With r²SCAN, we obtain for ScAu2NiB [P4/mmm] a mean atomic volume of 15 A^3/atom.
With optB88-vdW, we obtain for Ti2SrBaN4 [I-4, tetragonal] a mean atomic volume of 17 A^3/atom.
Calculations on ordered PtI0.5Br1.5 [P1, triclinic] (-3% biaxial strain in the (001) plane) with r²SCAN yield a mean atomic volume of 30 A^3/atom.
With SOGGA11, we obtain for chalcopyrite-type ZnSiP2 (+1% biaxial strain in the (001) plane) a mean atomic volume of 19 A^3/atom.
Calculations on ZrTaCN [R3m, rhombohedral] with PET-OMAD-S (machine-learned potential) yield a mean atomic volume of 11 A^3/atom.
Calculations on ordered Mg0.5Zn0.5S [P3m1, trigonal] with PBEsol yield a mean atomic volume of 21 A^3/atom.
With HSE06, we obtain for CsCl-type MgAu a mean atomic volume of 18 A^3/atom. In the lab, it shows a volume of 17.31 Å³/atom (diffraction).
With PBEsol, we obtain for Ca2SrSe3 [Immm, orthorhombic] a mean atomic volume of 27 A^3/atom.
With GFN1-xTB (tight binding), we obtain for 3R-MoSe2 [R3m, rhombohedral] (remark: doubtful: it relaxed to a cell whose proportions differ from the given one's by over 8%) a mean atomic volume of 20 A^3/atom.
With PET-OMat-S (machine-learned potential), we obtain for Pt2CoTi3Ge3 [R32, rhombohedral] a mean atomic volume of 15 A^3/atom.
Calculations on SmLiS2 [R-3m, rhombohedral] with r²SCAN yield a mean atomic volume of 21 A^3/atom.
With LDA, we obtain for chalcopyrite AlCuS2 [I-42d, tetragonal] (+3% biaxial strain in the (110) plane) a mean atomic volume of 18 A^3/atom. When unstrained AlCuS2 (I-42d) is measured, the volume is 18.38 Å³/atom (diffraction).
Calculations on Al5PtMoNb [Pmm2, orthorhombic] with PBEsol yield a mean atomic volume of 15 A^3/atom.
Calculations on Hg3Mg2SeTe4 [R3m, rhombohedral] with r²SCANh yield a mean atomic volume of 33 A^3/atom.
Calculations on stannite SnCdCu2Se4 [I-42m, tetragonal] with r²SCAN yield a mean atomic volume of 25 A^3/atom. Experimentally, SnCdCu2Se4 (I-42m) has a volume of 24.26 Å³/atom (diffraction).
With HSE06+D3(BJ), we obtain for TiZr3Se2Te6 [P2/m, monoclinic] (+2% biaxial strain in the (001) plane) a mean atomic volume of 27 A^3/atom.